DFT results

At the DFT (r2SCAN) level, WNiPd in Pmmn shows a volume of 13.5 Å³ per atom.
At the r2SCAN+rVV10 level, Mg2HfTe4 in Cmmm shows an E_form of -0.95 eV per atom.
Experiment gives V2O5 (Pmmn) a volume of 12.91 Å³/atom (diffraction). According to hybrid DFT (HSE06), V2O5 in P4mm has a volume of 14.1 Å³ per atom.
In the lab, SiC (3C, F-43m) shows a smallest direct gap of 6.0 eV (298 K). At the hybrid DFT (HSE06) level, SiC in R3m shows a calculated smallest valence-to-conduction band separation at the same k-point of 3.96 eV.